Simulation summary

crystal; symmetry; functional; longitudinal speed of sound in a polycrystal [km/s]; transverse speed of sound in a polycrystal [km/s]; elastic Debye temperature [K]; expt.
L12 LaSn3; Pm-3m; MACE-MPA-0 (machine-learned potential); 3.319; 1.746; 192.3; Debye temperature 205 K (calorimetric, experimental value quoted from Bucher et al.)
rock-salt SnTe; Fm-3m; DFT (PBE); 3.623; 2.186; 223.9; longitudinal speed of sound 3.23 km/s (298 K), transverse speed of sound 1838 m/s, or 1.838 km/s, Debye temperature 184 K (from elastic constants, ultrasonic pulse echo)
fluorite-type CoSi2; Fm-3m; PET-MAD-S 1.6 (machine-learned potential); 6.965; 3.489; 502.4; Debye temperature 520 K (calorimetric, low-temperature specific heat)
cubic TaCa3O4; Pm-3m; r2SCAN meta-GGA; 6.657; 3.796; 540.5; -
MoAu7; Fm-3m; PET-OMat-S (machine-learned potential); 2.970; 0.941; 121.9; -
NaCl-type SnS; -; AM05; 4.462; 2.524; 290.9; "SnS (Pnma): longitudinal speed of sound 3715 m/s (ultrasonic pulse echo), transverse speed of sound 1701 m/s (ultrasonic pulse echo); SnS (orthorhombic, Pnma): Debye temperature 270 K (80 K)"
cubic SnO; Fm-3m; DFT (PBEsol); 4.435; 1.832; 245.2; SnO (P4/nmm): Debye temperature 229 K (for Sn, Mössbauer Debye temperature of Sn site, Mössbauer spectroscopy)
cubic Al3Rh; Pm-3m; PET-OMat-S (machine-learned potential); 6.262; 3.098; 424.5; -